- rhombohedral stannic selenide (R3m, No. 160): DFT-LDA (remark: doubtful: it relaxed to a cell whose proportions differ from the given one's by over 8%) calculated E$_{gap}$ 0.0 eV [measured: SnSe2 (P-3m1): band gap = 1.23 eV (piezoreflectance and absorption)]
- tetragonal intermetallic MgSc$_{2}$Rh (P4mm, No. 99), P = 6 GPa: HSE06 hybrid DFT calculated E$_{gap}$ 0.0 eV
- Zn2SeS (P-4m2), 3 + 3 superlattice: vdW-DF-C09 calculated E$_{gap}$ 1.6 eV
- rhombohedral AgErS$_{2}$ (silver erbium sulfide) (R$\bar{3}$m, No. 166), at the lattice parameters of KErS$_{2}$: HSEsol (remark: doubtful) calculated E$_{gap}$ 2.3 eV
- rhombohedral Be$_{3}$Zn$_{2}$O$_{5}$ (beryllium zinc oxide) (R3m, No. 160): DFT (PBEsol) calculated E$_{gap}$ 1.5 eV [measured: Be0.6Zn0.4O (alloy, wurtzite, P63mc): band gap = 5.01 eV]
- tetragonal TiTaGe (titanium tantalum germanide) (I4/mmm, No. 139): optB86b-vdW calculated E$_{gap}$ 0.0 eV
- CoAgTe4 (P2/m), at 1 GPa: DFT-LDA calculated E$_{gap}$ 0.0 eV
- tetragonal intermetallic SrNb$_{2}$Ir$_{2}$ (I4/mmm, No. 139): HISS calculated E$_{gap}$ 0.0 eV
- tetragonal BaAuCuGe$_{2}$ (barium gold copper germanide) (I$\bar{4}$m2, No. 119): HSE03 calculated E$_{gap}$ 0.0 eV
- tetragonal niobium digermanide (I4/mmm, No. 139): HISS+SOC calculated E$_{gap}$ 0.0 eV [measured: NbGe2 (phase not stated): band gap = 0 eV (metallic, no gap)]
- tetragonal intermetallic Nb$_{2}$CuAl (I4/mmm, No. 139): PBEsol+DMFT calculated E$_{gap}$ 0.0 eV
- D019 Ir$_{3}$Mo, biaxially strained by +1.5% in the (0001) plane: HISS calculated E$_{gap}$ 0.0 eV
- Pt2NiGa (P4/mmm), +4.5% shear strain between [001] and [100]: PBEsol+DMFT calculated E$_{gap}$ 0.0 eV
- trigonal Ni$_{2}$HfAs$_{2}$ (nickel hafnium arsenide) (P$\bar{3}$m1, No. 164): DFT (PBEsol) calculated E$_{gap}$ 0.0 eV
- ScCuAg (I4mm): HISS calculated E$_{gap}$ 0.0 eV
- AgPN2 (I-42d, #122), under 12 GPa: ωB97X calculated E$_{gap}$ 8.8 eV
- delafossite silver indium oxide, under uniaxial strain of +1.2% in the [1$\bar{1}$00] direction: HSE06 hybrid DFT calculated E$_{gap}$ 1.6 eV [measured: AgInO2 (R-3m): optical gap = 2.1 eV (from a Tauc plot, at an unstated temperature, by diffuse reflectance, on a powder)]
- monoclinic ClLaO$_{3}$Se (P2$_{1}$/m, No. 11): DD-r2SCANH calculated E$_{gap}$ 8.2 eV
- tetragonal intermetallic Cu$_{2}$PdZn$_{4}$ (I4/mmm, No. 139), at the lattice parameters of Ir$_{2}$PdZn$_{4}$: r2SCAN+SOC calculated E$_{gap}$ 0.0 eV
- monoclinic intermetallic Ca$_{2}$La$_{4}$CoNi$_{3}$ (Cm, No. 8), biaxially strained by +2% in the (001) plane: r2SCAN+SOC calculated E$_{gap}$ 0.0 eV
- triclinic ordered Mg$_{0.5}$Hg$_{0.5}$SnAs$_{1.5}$P$_{0.5}$ (P1, No. 1), biaxially strained by +1.5% in the (001) plane: HSE06 hybrid DFT calculated E$_{gap}$ 0.6 eV
- orthorhombic Y$_{2}$PtGe (yttrium platinum germanide) (Amm2, No. 38): DFT (PBEsol) calculated E$_{gap}$ 0.0 eV
- tetragonal ordered Cs$_{0.5}$Rb$_{1.5}$Se (P$\bar{4}$m2, No. 115): B3PW91 calculated E$_{gap}$ 3.0 eV
- trigonal Al$_{2}$As$_{2}$InP (P3m1, No. 156): QSGW calculated E$_{gap}$ 1.9 eV
- tetragonal intermetallic Ir$_{5}$Pt$_{3}$ (P4/mmm, No. 123), P = 7.5 GPa: HSE06 hybrid DFT calculated E$_{gap}$ 0.0 eV
- GaPbIO6 (P312), -0.5% biaxial strain in the (0001) plane: TASK calculated E$_{gap}$ 2.9 eV
- monoclinic intermetallic PtPdIn (C2/m, No. 12), +3.6% [010]/[001] shear strain: HSE06 hybrid DFT calculated E$_{gap}$ 0.0 eV
- cubic Cs$_{2}$ZnPbCl$_{6}$ (cesium zinc lead chloride) (Fm$\bar{3}$m, No. 225): vdW-DF3-opt1 calculated E$_{gap}$ 2.4 eV
- Tl2LiIrCl6 (I4/m): HSE06 hybrid DFT calculated E$_{gap}$ 2.9 eV
- cubic AgCl$_{6}$I (Fm$\bar{3}$m, No. 225): HSE06 hybrid DFT calculated E$_{gap}$ 0.6 eV
- ZrMo2O8 (Pmn21), +2% uniaxial strain along [001]: HSE06 hybrid DFT calculated E$_{gap}$ 4.7 eV
- monoclinic ordered Hf$_{0.25}$Zr$_{0.5}$Ti$_{0.25}$O$_{2}$ (Pm, No. 6): DSH calculated E$_{gap}$ 7.2 eV